{"formula": "TiCrC₂", "sg": "P6₃/mmc, hexagonal", "xc": "DFT-PBEsol", "formation energy per atom [eV atom⁻¹]": -0.51}
{"formula": "Zr₂FeCo₃", "sg": "R3̄m, rhombohedral", "xc": "revTPSS", "formation energy per atom [eV atom⁻¹]": -0.31}
{"formula": "Hg₂ZnTeS₂", "sg": "Cmc2₁, orthorhombic", "xc": "r2SCAN+rVV10", "formation energy per atom [eV atom⁻¹]": -0.37}
{"formula": "Ti₄VGe₃", "sg": "I4/mcm, tetragonal", "xc": "DFT-r2SCAN", "formation energy per atom [eV atom⁻¹]": -0.69}
{"formula": "CoIn2", "sg": "Fddd", "xc": "DFT-PBEsol", "formation energy per atom [eV atom⁻¹]": -0.02}
{"formula": "MnP-type NiSi", "xc": "DFT-r2SCAN", "formation energy per atom [eV atom⁻¹]": -0.47, "measured": "formation enthalpy -86.3 kJ/mol"}
{"formula": "orthorhombic perovskite BiInO₃", "sg": "Pna2₁, orthorhombic", "xc": "r2SCAN+rVV10", "formation energy per atom [eV atom⁻¹]": -1.61}
{"formula": "Sc₃CuSi₃", "sg": "C2/m, monoclinic", "xc": "DFT-r2SCAN", "formation energy per atom [eV atom⁻¹]": -0.78}
{"formula": "Sc3S2", "sg": "R-3m", "xc": "DFT-r2SCAN", "formation energy per atom [eV atom⁻¹]": -1.69}
{"formula": "Ca3LaCr2Ti2O12", "sg": "P1", "xc": "DFT-HSE06", "formation energy per atom [eV atom⁻¹]": -3.01}
{"formula": "ScSeS", "sg": "P1̄, triclinic", "xc": "r2SCAN+rVV10", "formation energy per atom [eV atom⁻¹]": -1.73}
{"formula": "Ti3NbC4", "sg": "Pm-3m", "xc": "DFT-r2SCAN", "formation energy per atom [eV atom⁻¹]": -0.92}
{"formula": "Pd₃Au₇", "sg": "C2/m, monoclinic", "xc": "DFT-r2SCAN", "formation energy per atom [eV atom⁻¹]": -0.10}
{"formula": "TlBi₂F₇", "sg": "P2₁/c, monoclinic", "xc": "DFT-r2SCAN", "formation energy per atom [eV atom⁻¹]": -2.45}
{"formula": "SrGaGe", "sg": "P6₃/mmc, hexagonal", "xc": "DFT-r2SCAN", "formation energy per atom [eV atom⁻¹]": -0.64}
{"formula": "Ti₂AlB₆", "sg": "P6/mmm, hexagonal", "xc": "DFT-r2SCAN", "formation energy per atom [eV atom⁻¹]": -0.72}